{"formula": "YGa2Sc2N5", "sg": "I-4m2", "xc": "DFT (PBEsol)", "E_f [eV/atom]": -1.15}
{"formula": "ordered W0.5Mo0.5SSe", "sg": "P3m1", "xc": "DFT (PBEsol)", "computed widest DOS gap near the Fermi level E_F [eV]": 0.368, "computed gap between the highest occupied and lowest unoccupied levels [eV]": 0.368, "observed": "W0.5Mo0.5SSe (alloy, P63/mmc): optical gap 1.74 eV (nanostructure, UV-Vis absorbance)"}
{"formula": "WMoSe4", "sg": "Pm", "case": "sheet, 1 layer", "xc": "HSE06@PBE", "computed smallest valence-to-conduction band gap at the same k-point [eV]": 2.055, "observed": "bulk WMoSe4 (alloy, P63/mmc): smallest direct gap 1.6 eV (80 K, reflectance)"}
{"formula": "NiAs-type NiBi", "sg": "P63/mmc", "case": "neutral Ni vacancy, 32-atom cell, Ni-rich", "xc": "DFT (r2SCAN)", "energy of formation [eV]": 0.04}
{"formula": "LaYTa2O8", "sg": "P2", "case": "neutral Y-on-Ta antisite (site 1 of 2), 24-atom cell, from the pure elements", "xc": "MACE-MPA-0 (machine-learned potential)", "energy of formation [eV]": 3.46}
{"formula": "GeSi2", "sg": "P3m1", "case": "(11-20) surface, 3.9 Å film, hydrogen-capped", "xc": "DFT (PBE)", "excess energy per unit surface area vs. the bulk and free H2 molecules [J/m^2]": 0.179}
{"formula": "Pb4SO3", "case": "free-standing 2D crystal", "xc": "SCAN", "IP [eV]": 4.36}
{"formula": "TlMgLi2(110)", "sg": "Fm-3m", "case": "9.4 Å thick", "xc": "DFT (PBEsol)", "work function Φ [eV]": 3.55}